DFT results

## La2Pd4Cu3 in Cmce, (101) surface plane
r²SCAN results
vacuum work function: 3.8 eV

## NaSnSbTe3 in P3m1
HSE results
computed minimum vertical gap between the valence and conduction bands: 0.81 eV
D_calc: 5.60 g cm⁻³
decomposition energy ΔE_d (compound minus competing phases): 7 meV per atom

## ScMnSi in P-62m
r²SCAN results
D_calc: 4.30 g cm⁻³
decomposition energy ΔE_d (compound minus competing phases): 8 meV per atom
energy of cohesion: 4.65 eV/atom
density of states at the Fermi energy: 0.56 per eV per atom
experimental value: density = 4.44 g/cm³ (Fe2P type, X-ray density, X-ray diffraction)

## CoAl2O4 spinel
HSE results
largest local moment: 2.50 μB
net magnetization: 0.00 T
E(lowest non-FM order) − E(FM): -10 meV per magnetic atom
experimental value: ordered moment = 1.9 μB (spinel, for Co, 3 K, neutron powder diffraction)